Simulation summary

- silver indium telluride (AgInTe2) in I-42d: vdW-DF3-opt2 ΔE_f -0.20 eV per atom; vs lab value: formation enthalpy -123 kJ/mol, or -0.3187 eV/atom
- cobalt boride (CoB) in Pnma: revPBE m_spin(Co) 0.00 μ_B
- B2 RuSc in Pm-3m: rVV10 unit cell dimension a 3.228 angstrom; vs lab value: a = 3.203 Å (experimental lattice constant quoted from earlier work)
- monoclinic NiP2 in C2/c: DFT (LDA) V/N 13.9 Å3/atom; vs lab value: volume 14.50 Å³/atom (diffraction)
- Yb2Ni12P7 in P-6: DFT-PBEsol V/N 11.9 Å3/atom; vs lab value: volume 12.36 Å³/atom (diffraction)
- cubic MnKCs2F6: PBE+U aggregate shear modulus 15.1 GPa, isotropic Young's modulus 39.0 GPa, ν (polycrystalline) 0.288
- MnI2 in P-3m1: r2SCAN+rVV10 V/N 33.4 Å3/atom
- chernovite-(Y) (YAsO4), on the r2SCAN structure: PBEsol-1/2 calculated band gap 5.92 eV
- gallium tin sulfide (Ga2Sn2S5) in Pna21: rVV10 ΔE_f -0.65 eV per atom
- jamesonite FePb4Sb6S14: HSE06, corrected for spin-orbit coupling ΔE_f -0.36 eV per atom
- chalcostibite CuSbS2 in Pnma: r2SCANh (remark: the highest of several in any direction) longitudinal optical phonon frequency at the Γ point 360 cm-1
- rock-salt LiCl in Fm-3m: r2SCAN+D4 longitudinal sound speed 5.69 km s⁻¹, transverse sound velocity 3.42 km s⁻¹, T_D 441 K; vs lab value: longitudinal speed of sound 5.26 km/s (298 K), transverse speed of sound 3.108 km/s (rock salt, 300 K, Hill average of single-crystal constants, ultrasonic pulse), Debye temperature 422 K (calorimetric, limit T to 0 K)
- half-Heusler BiPdEr: vdW-DF2 V/N 27.2 Å3/atom
- Bi12SiO20 in I23: vdW-DF-cx ΔE_f -1.45 eV per atom
- spinel In2HgS4: DFT-r2SCAN ΔE_f -0.65 eV per atom
- Mo2C in Pbcn: DFT-PBEsol ΔE_f -0.20 eV per atom; vs lab value: formation enthalpy -52.3 kJ/mol (orthorhombic, 298 K)
- 2H-MoSe2: DFT-PBEsol unit cell dimension a 3.270 angstrom; vs lab value: a = 3.289, c = 12.92 Å (2H, powder X-ray diffraction)
- rhodium silicide (RhSi) in P21/c: RPBE ΔE_f -0.78 eV per atom; vs lab value: RhSi (P213): formation enthalpy -122.17 kJ/mol, or -0.63312 eV/atom
- SmK3As2S8 in C2/c: r2SCANh unit cell dimension a 10.455 angstrom, lattice parameter b 19.010 angstrom, cell length c 8.915 angstrom, β 117.16 degrees
- orthorhombic YF3 in Pnma: r2SCAN+rVV10 unit cell dimension a 6.374 angstrom, lattice parameter b 6.837 angstrom, cell length c 4.341 angstrom; vs lab value: a = 6.367, b = 6.858, c = 4.393 Å (orthorhombic beta-YF3 type, 293 K, Pnma setting, X-ray diffraction, on the paper's own axes)
- KVO3 in Pbcm: DFT-PBE ΔE_f -2.37 eV per atom; vs lab value: formation enthalpy -1170 kJ/mol (orthorhombic)
- calcium aluminum oxide (Ca12Al14O33) in I-4: r2SCANh (remark: the highest polar mode's) long-wavelength transverse optical (TO) phonon frequency 943 cm-1
- KY(TeO3)2 in Pnma: DFT-r2SCAN unit cell dimension a 13.610 angstrom, lattice parameter b 6.005 angstrom, cell length c 8.593 angstrom; vs lab value: a = 13.563, b = 5.991, c = 8.56 Å (298 K, diffraction, on the paper's own axes)
- magnesite (MgCO3): r2SCAN0 calculated minimum direct band gap 9.05 eV